First-principles data

We ran DFT-r2SCAN on Mn3Co4Ge (I4/mmm) and found that its average volume per atom is 11.5 A^3/atom.
We ran DFT-r2SCAN on Hf₅Sb₄ (No. 87) and found that its average volume per atom is 25.5 A^3/atom.
We ran DFT-r2SCAN on Co6AlGe (P4/mmm) and found that its average volume per atom is 11.3 A^3/atom.
When tetragonal Mo₂B is calculated with DFT-r2SCAN, the average volume per atom is 12.1 A^3/atom. As measured, it has a volume of 12.15 Å³/atom (diffraction).